Task: estimate the PBEsol result for CaSnS3 in R-3c (remark: without LO-TO splitting).
Answer: ω_max(Γ) 343 cm^-1

Q: What does r2SCAN give for the vanadium titanium silicide VTiSi in P4/nmm?
A: The electronic DOS in a window of about ±0.2 eV centered on the Fermi energy is 0.732 states/eV per atom, the orientationally averaged unscreened plasma frequency is 3.956 eV, the in-plane Drude plasma frequency is 4.436 eV, the intraband plasma frequency ω_p (E ∥ c) is 2.755 eV, the direction-averaged ρλ is 11.14 10⁻¹⁶ Ω m² and the basal-plane ρλ is 9.177 10⁻¹⁶ Ω m².

Task: estimate the HSE06 result for the Ba-Pd-Sn compound BaPd2Sn in C2/m.
Answer: calculated electronic band gap 0.00 eV

Q: What does HSE06 give for ordered LaTlS0.5Se1.5 in P3m1 (fixed Y2Tl2SSe3 cell)?
A: The calculated direct band gap is 2.487 eV.

In experiments on NaBaP (P-62m), the volume is 28.37 Å³/atom (diffraction).
Task: estimate the LDA result for NaBaP in P-62m.
Answer: volume per atom 26.7 Å³/atom

Q: What does optB88-vdW give for Pd in Fm-3m (+1.6% uniaxial strain along [111], other dimensions held)?
A: The basal-plane ρλ is 4.236 10⁻¹⁶ Ω m², the product of resistivity and electron mean free path along the c direction is 4.899 10⁻¹⁶ Ω m², the strain energy per atom is 2.991 meV/atom and the σ_uniaxial (tensile > 0) is 3.816 GPa.

Task: estimate the PBEsol result for the yttrium nitride Y2N in P-3m1.
Answer: formation energy per atom -1.16 eV/atom

Task: estimate the PBEsol result for ordered HgS0.5Se0.25Te0.25 in R3m.
Answer: volume per atom 28.4 Å³/atom